1. Li8PbO6 [R-3]: DFT (r2SCAN) rigidity modulus 56 GPa, Young's modulus 139 GPa
2. tetragonal TiCoGa5 [P4/mmm]: DFT (r2SCAN) rigidity modulus 60 GPa, Young's modulus 155 GPa
3. tetragonal Sn2GeO6 [P4_2/mnm]: DFT (r2SCAN) rigidity modulus 111 GPa, Young's modulus 285 GPa
4. Cu2Te [C2/m]: r²SCAN+rVV10 rigidity modulus 22 GPa, Young's modulus 55 GPa
5. hexagonal NdCdGa [P-62m]: DFT (r2SCAN) rigidity modulus 46 GPa, Young's modulus 112 GPa
6. triclinic In5SnSb3Te [P1]: DFT (r2SCAN) rigidity modulus 20 GPa, Young's modulus 51 GPa
7. orthorhombic HoPtGe2 [Immm]: DFT (r2SCAN) rigidity modulus 57 GPa, Young's modulus 149 GPa
8. monoclinic Sr5P8 [C2/m]: r²SCAN+rVV10 rigidity modulus 35 GPa, Young's modulus 86 GPa
9. orthorhombic YFe2SiC [Cmcm]: DFT (r2SCAN) rigidity modulus 83 GPa, Young's modulus 208 GPa
10. cubic LiAu3 [Pm-3m]: DFT (r2SCAN) rigidity modulus 24 GPa, Young's modulus 67 GPa
11. orthorhombic AlSiCN [Pmn2_1]: r²SCAN+rVV10 rigidity modulus 160 GPa, Young's modulus 386 GPa
12. α-Ga2O3 [R-3c]: r²SCAN+U rigidity modulus 104 GPa, Young's modulus 271 GPa; vs observed: Ga2O3 (R-3c): Young's modulus 283.4 GPa (film, (0001) face, nanoindentation); Ga2O3 (β, C2/m): shear modulus 88 GPa (Voigt average from measured single-crystal stiffnesses)
13. tetragonal Zr3TaN2 [P4/nmm]: DFT (r2SCAN) rigidity modulus 98 GPa, Young's modulus 252 GPa
14. La3YSc4O12 [Pm]: DFT (r2SCAN) rigidity modulus 86 GPa, Young's modulus 220 GPa
15. orthorhombic MnPd4 [Cmmm]: DFT (r2SCAN) rigidity modulus 61 GPa, Young's modulus 163 GPa
16. orthorhombic SmCoO3: DFT (r2SCAN) rigidity modulus 102 GPa, Young's modulus 262 GPa
17. RbAlTe2 [I4/mcm]: r²SCAN+rVV10 rigidity modulus 14.7 GPa, Young's modulus 36.2 GPa
18. Sc2AlSi2 [P4/mbm]: DFT (r2SCAN) rigidity modulus 80.4 GPa, Young's modulus 193 GPa
19. tetragonal CuAl2Se4 [I-4]: r²SCAN+rVV10 rigidity modulus 12 GPa, Young's modulus 33 GPa
20. half-Heusler MgCuBi [F-43m]: DFT (r2SCAN) rigidity modulus 34 GPa, Young's modulus 88 GPa
21. orthorhombic Mn2CuAl3 [Cmmm]: DFT (r2SCAN) rigidity modulus 79 GPa, Young's modulus 190 GPa
22. orthorhombic Sc2HfN2 [Immm]: DFT (r2SCAN) rigidity modulus 110 GPa, Young's modulus 270 GPa
23. TiCr2Po4 [C2/m]: DFT (r2SCAN) rigidity modulus 27 GPa, Young's modulus 68 GPa
24. rhombohedral CaMnTe2 [R-3m]: DFT (r2SCAN) rigidity modulus 26 GPa, Young's modulus 67 GPa
25. Pd [Fm-3m]: DFT (r2SCAN) rigidity modulus 58 GPa, Young's modulus 156 GPa; vs observed: shear modulus 43 GPa (polycrystal), Young's modulus 112 GPa (fcc, 298 K)
26. hexagonal BaFeO3: DFT (r2SCAN) rigidity modulus 79 GPa, Young's modulus 199 GPa
27. orthorhombic Sr2HfO4 [Pbam]: DFT (r2SCAN) rigidity modulus 63 GPa, Young's modulus 161 GPa
28. tetragonal Na2MgSnS4 [I-4]: DFT (r2SCAN) rigidity modulus 9 GPa, Young's modulus 25 GPa
29. CsTbCdSe3 [Cmcm]: DFT (r2SCAN) rigidity modulus 16 GPa, Young's modulus 39 GPa
30. tetragonal Zr2Pd2Au [I4/mmm]: DFT (r2SCAN) rigidity modulus 50 GPa, Young's modulus 135 GPa
31. orthorhombic Ti4SiC2 [Cmcm]: DFT (r2SCAN) rigidity modulus 123 GPa, Young's modulus 303 GPa
32. Li2La2Si3 [Cmcm]: DFT (r2SCAN) rigidity modulus 48 GPa, Young's modulus 116 GPa